Simulation summary

Formula, Symmetry, Case, Theory, Remark, Result, expt.
Cd1 Hg1 Mg2 Te4, "Cm, #8", +1.5% isotropic strain within the (001) plane, MACE-MPA-0 (machine-learned potential), -, volume 36.3 Å³/atom, -
Sb1 Te3 Tl3, "R3m, #160", -, MACE-MPA-0 (machine-learned potential), doubtful: it relaxed to a cell whose proportions differ from the given one's by over 8%, volume 38.5 Å³/atom, -
3C-silicon carbide, "F4̄3m, #216", "(001)-plane biaxial strain: -3%, cell clamped out of plane", DFT (PBEsol), -, theoretical band gap 1.04 eV, "unstrained SiC (3C, F-43m): band gap 2.39 eV"
ilmenite-type MgGeO3, R-3, -, PET-MAD-S 1.6+D3(BJ) (machine-learned potential), -, volume 9.6 Å³/atom, volume 9.67 Å³/atom (diffraction)
Ge1 Sn1, "P6₃mc, #186", -, DFT (PBE), -, volume 30.0 Å³/atom, -
Mg4 N4 Re1, "P4̄3m, #215", +1.5% isotropic strain within the (001) plane, MACE-MPA-0 (machine-learned potential), -, "energy relative to the unstrained cell 3.547 meV/atom; mean in-plane stress, positive in tension 2.855 GPa", -
hexagonal-diamond Ge, P63/mmc, +3.6% shear strain between [11-20] and [0001], r2SCAN meta-GGA, without LO-TO splitting, highest zone-center phonon frequency 299 cm-1, "unstrained Ge (4-layer polytype, P63/mmc): highest zone-centre phonon 299 cm⁻¹ (powder, Raman)"
Ti4CoNiCu2, P4mm, +2.4% biaxial strain in the (110) plane, DFT (PBE), -, net magnetic moment 0.15 μB/atom, -
Ge1 O4 Si1, "Cc, #9", +1.6% isotropic strain within the (001) plane, revPBE, -, "energy relative to the unstrained cell 1.944 meV/atom; mean in-plane stress, positive in tension 1.223 GPa", -
SrTiO₃ (strontium titanate), "Amm2, #38", "ε_[100] = +0.8%, uniaxial", HSE06 hybrid DFT, doubtful: the cell may not be fully relaxed, theoretical band gap 3.37 eV, "unstrained SrTiO3 (perovskite): band gap 3.2 eV (indirect, approximate)"
Cu3 Ta1 Ti2, "P3m1, #156", at p = 15 GPa, MS2, -, volume 13.3 Å³/atom, -
C2 Cd2 Co3 Ni3, "P4mm, #99", +0.5% isotropic strain within the (110) plane, DFT-LDA, doubtful, volume 10.7 Å³/atom, -
O3 Pb1 Rb2, "Cmcm, #63", -, AM05, -, theoretical band gap 1.34 eV, -
zinc-blende ZnS, "F4̄3m, #216", "(001)-plane biaxial strain: +2.4%, cell clamped out of plane", DFT-LDA, -, hole mass (harmonic mean over directions) 0.336 m_e; energy relative to the unstrained cell 11.48 meV/atom, "unstrained ZnS (zincblende, F-43m): hole mass 0.59 m_e (300 K)"
Co5 Cu1 S8, "F4̄3m, #216", -, DFT (PBE), -, density of states within about 0.4 eV of the Fermi level 0.563 states/eV per atom, -
Ge7 Sn1, "P3m1, #156", +1.5% isotropic strain within the (0001) plane, DFT (PBEsol), -, "mean in-plane stress, positive in tension 2.045 GPa", -